First-principles data

Crystal & Symmetry & Case & Theory & Remark & Computed electronic band gap [eV] & measured \\
\hline
tetragonal rhodium aluminide (RhAl) & P4$_2$/mmc, tetragonal & - & WC & - & 0.00 & - \\
rhombohedral Zr$_3$Mo$_3$N$_4$ & R32, rhombohedral & - & HSE06 & - & 0.00 & - \\
hexagonal BaAg$_2$Sn$_3$ & P6/mmm, hexagonal & - & r²SCAN+D3(BJ)-ATM & - & 0.00 & - \\
rhombohedral CrSbF$_6$ & R$\bar{3}$, rhombohedral & +1.5% shear strain between [1-100] and [0001] & HSE06 & doubtful: the k-points may have missed a band edge, or a crossing of bands & 4.38 & - \\
orthorhombic K$_2$Li$_2$SnTe$_4$ & Fmm2, orthorhombic & +3.6% biaxial strain in the (001) plane, other dimensions held & HISS & - & 2.10 & - \\
CaZnGa2Al & I-4m2 & +3% biaxial strain in the (001) plane & HISS & - & 0.00 & - \\
beta-Ga2O3 & C2/m & -2.4% biaxial strain in the (100) plane & B3PW91 & - & 4.54 & unstrained Ga2O3 (beta, monoclinic, C2/m): band gap = 4.6 eV (powder, 300 K, diffuse reflectance) \\
Au2ScBO4 & I-4 & - & AM05 & - & 0.00 & - \\
cubic antiperovskite Ca3GeO & Pm-3m & - & HSE06 & - & 0.51 & Ca3GeO (Imma): band gap = 0.8 eV (powder, diffuse reflectance) \\
trigonal TlCdAsCl$_6$ & P312, trigonal & - & r2SCAN & - & 3.21 & - \\
tetragonal Rh$_2$PtInB & P4/mmm, tetragonal & on the lattice of Rh2NiInB & r²SCAN+rVV10 & - & 0.00 & - \\
trigonal PbHg$_2$ZnTe$_4$ & P3m1, trigonal & - & PBEsol & - & 0.15 & - \\
Cd2Zn2S3Se & Cmm2 & +3.6% uniaxial strain along [010] & BEEF-vdW & - & 1.06 & - \\
KCaBr3 & R-3 & - & HSE06 & - & 5.88 & - \\
tetragonal YRu$_2$Ga$_2$C & P4/mmm, tetragonal & - & HSE06 & - & 0.00 & - \\
In4Se3S & R3m & - & HSE06+D3(BJ) & - & 1.25 & - \\
TeAsCl & P3m1 & - & HISS+SOC & - & 1.83 & - \\
monoclinic Pd$_2$InF$_8$ & C2/m, monoclinic & - & HISS & - & 0.00 & - \\
KN3 & R-3m & - & HSEsol & - & 5.48 & - \\
trigonal SrBi$_2$O$_6$ & P$\bar{3}$1m, trigonal & - & SCAN+rVV10 & - & 1.62 & optical gap = 2.0 eV (diffuse reflectance) \\
orthorhombic VPd$_3$Au$_2$ & Cmmm, orthorhombic & on the lattice of TiPd3Au2 & HSE06 & doubtful: the cell isn't fully relaxed & 0.00 & - \\
Ti$_2$WNbC$_4$ & R3m & - & HSE06 & - & 0.00 & - \\
rhombohedral PbZn$_3$STe$_3$ & R3m, rhombohedral & on the lattice of HgZn3STe3 & r2SCAN & - & 0.90 & - \\
orthorhombic Ti$_3$SnO$_8$ & C222, orthorhombic & - & HSE06 & - & 3.95 & - \\
trigonal SnSi$_3$ & P3m1, trigonal & at 4 GPa & HSE06 & - & 0.41 & - \\
Zr3IrCuNiAl3 & P-6 & - & WC & - & 0.00 & - \\
HfO2 & P42/nmc & +2.4% biaxial strain in the (100) plane & HISS & - & 7.07 & unstrained HfO2 (amorphous): band gap = 5.7 eV (electron energy loss spectroscopy) \\
alpha-silicon nitride & P31c, trigonal & +1.5% biaxial strain in the (11-20) plane & r2SCAN & - & 5.35 & unstrained Si3N4 (P31c): optical gap = 5.6 eV (powder, diffuse reflectance edge) \\
tetragonal NaIn$_3$P$_2$S$_2$ & P$\bar{4}$m2, tetragonal & - & PBEsol & - & 0.88 & - \\
3C-aluminum nitride & - & -1% uniaxial strain along [111] & r2SCAN & - & 3.87 & unstrained AlN (zincblende, F-43m): band gap = 5.4 eV (0 K) \\
2H-tungsten disulfide & P6$_3$/mmc, hexagonal & +2.25% shear strain between [11-20] and [0001] & BEEF-vdW & - & 1.36 & WS2 (layered van der Waals crystal, P63/mmc): band gap = 1.4 eV (300 K, ionic liquid-gated ambipolar transistor transfer curves) \\
NbN & I41md & -1.2% biaxial strain in the (001) plane & LDA & doubtful: the gap is so narrow that the bands may be crossed or inverted & 0.12 & unstrained NbN (δ, cubic, Fm-3m): band gap = 0 eV (a metal, no gap) \\